Computed values

1. rhombohedral Mn2Ni4ZnSi in R-3m, in the Mn2Ni4HgSi lattice: PBEsol computed band gap 0.00 eV
2. monoclinic SnSSe in C2: HSEsol computed band gap 1.20 eV; vs measured: SnSSe (alloy, P-3m1): band gap 1.59 eV (nanostructure, diffuse reflectance)
3. TeO3 in R-3c, +1.12% shear strain between [0001] and [11-20]: PBE+D4 computed band gap 1.35 eV; vs measured: unstrained TeO3 (R-3c): optical gap 3.1 eV (at an unstated temperature, by diffuse reflectance)
4. tetragonal ordered Hf0.75Zr0.25O2 in P-4m2: HSE06@PBE computed band gap 6.33 eV
5. monoclinic Hf2TiN3 in C2/m, -3% axial strain in the [001] direction: AM05 computed band gap 0.00 eV
6. trigonal InBiTe in P3m1, in the InBiSe lattice: PBE computed band gap 0.00 eV
7. hexagonal ordered W0.25Mo0.75Te2 in P-6m2, +3% uniaxial deformation along [0001], cell otherwise fixed: HSE06@PBE computed band gap 1.15 eV
8. HfTaNb2N4 in Pmm2, -1.5% biaxial strain in the (001) plane: PBE computed band gap 0.00 eV
9. tetragonal BaFe2As2 in I4/mmm, biaxially strained by +3% in the (001) plane: PBE computed band gap 0.00 eV; vs measured: unstrained BaFe2As2 (phase not stated): band gap 0 eV (a metal, no gap)
10. monoclinic ordered Sn0.1Si0.4Ge0.5 in Cm, biaxially strained by +1.2% in the (010) plane: HSE06@PBE computed band gap 0.73 eV
11. CaMgO2 in Fd-3m: HSE06@PBE computed band gap 5.89 eV
12. monoclinic GeBiSbTe4 in P2, biaxially strained by +1.2% in the (001) plane: PBE computed band gap 0.00 eV; vs measured: unstrained GeBiSbTe4 (trigonal, R-3m): band gap 0.2 eV